K$_{2}$AlF$_{6}$ in P$\bar{3}$m1, #164 (at 15 GPa) was studied in PET-MAD-S 1.6 (machine-learned potential), where its atomic volume equals 11 Å^3/atom.

Within LDA, Sr$_{3}$SnS in Pm$\bar{3}$m, #221 is found to have an atomic volume of 34 Å^3/atom.

C$_{46}$H$_{54}$Si$_{2}$ in P$\bar{1}$, #2 was studied in HSE06+D3(BJ) (remark: doubtful: the cell isn't fully relaxed), where its atomic volume equals 9 Å^3/atom. As measured, it has a volume of 9.48 Å³/atom (123 K, diffraction).

TaS2 in P21/c was studied in r2SCAN, where its atomic volume equals 20 Å^3/atom. In experiments on TaS2 (Fmm2), the volume is 35.06 Å³/atom (diffraction).